Computed values

formula; space group; functional; remark; result; observed
awaruite (Ni3Fe); -; AM05; -; "elastic stiffness constant C12 176.4 GPa; elastic stiffness constant C44 150.0 GPa; max. atomic spin moment m_s 2.816 Bohr magnetons"; C12 = 153.8 GPa (rectangular parallelepiped resonance), C44 = 123 GPa (rectangular parallelepiped resonance), ordered moment = 2.97 μB (Cu3Au type (L1_2), for Fe, 298 K, neutron diffraction and magnetization)
Co; Fm-3m; PBE; -; "elastic stiffness constant C12 173.7 GPa; elastic stiffness constant C44 142.6 GPa; max. atomic spin moment m_s 1.687 Bohr magnetons; Poisson's ratio (Hill) 0.296; polycrystalline longitudinal elastic wave velocity v_l 6.232 km/s; transverse sound velocity v_t of the polycrystalline aggregate 3.353 km/s"; "C12 = 160 GPa (298 K), C44 = 92 GPa (298 K), Poisson's ratio = 0.337 (β (fcc), 298 K); Co (P63/mmc): longitudinal speed of sound = 5.73 km/s (298 K), transverse speed of sound = 3.04 km/s; Co (cubic close-packed (fcc), nanocrystalline, Fm-3m): ordered moment = 1.8 μB (film, 21.6 nm, for Co, 300 K, SQUID magnetometry)"
trigonal VSe2 (vanadium diselenide); P-3m1, #164; LDA; not the ground state; "elastic stiffness constant C12 35.12 GPa; elastic stiffness constant C13 23.31 GPa; elastic stiffness constant C33 43.05 GPa; elastic stiffness constant C44 19.80 GPa; max. atomic spin moment m_s 0.293 Bohr magnetons; Poisson's ratio (Hill) 0.221"; -
gamma-nickel; -; PBEsol; -; "elastic stiffness constant C12 183.2 GPa; elastic stiffness constant C44 148.9 GPa; max. atomic spin moment m_s 0.653 Bohr magnetons; Poisson's ratio (Hill) 0.296; polycrystalline longitudinal elastic wave velocity v_l 6.283 km/s; transverse sound velocity v_t of the polycrystalline aggregate 3.384 km/s"; C12 = 152 GPa (single crystal, 298 K), C44 = 124.7 GPa (fcc), ordered moment = 0.62 μB (for Ni, neutron scattering), Poisson's ratio = 0.31 (fcc, 298 K), longitudinal speed of sound = 5850 m/s, or 5.85 km/s, transverse speed of sound = 3 km/s (approximate)